First-principles data

Crystal; Symmetry; System; Method; Calculated bandgap [eV]; measured
Sc3InGaN5; R3m; -; DFT-LDA; 1.01; -
rutile MgF2; P42/mnm; (101)-oriented surface, 10.3 Å film; HSE06@PBE; 8.37; bulk MgF2 (P42/mnm): band gap 12.2 eV
vacancy-ordered double perovskite Cs2PtCl6; Fm-3m; -; r2SCAN meta-GGA; 2.29; optical gap 2.16 eV (powder)
CsBrF6; R-3; (11-20)-oriented surface, 11.9 Å film; HSE06@PBE; 5.18; -
InGa2Al2Sb2As3; Cm; -; DFT (PBE); 0.25; -
Cd5S4Se; Imm2; -; HSE06@PBE; 1.71; -
MgTa2O6; Amm2; -; HSE06 hybrid DFT; 5.29; MgTa2O6 (P42/mnm): optical gap 4.28 eV (at an unstated temperature, from the absorption edge in transmission, on a single crystal)
LiSbO3; R-3; -; DFT (PBEsol); 3.01; -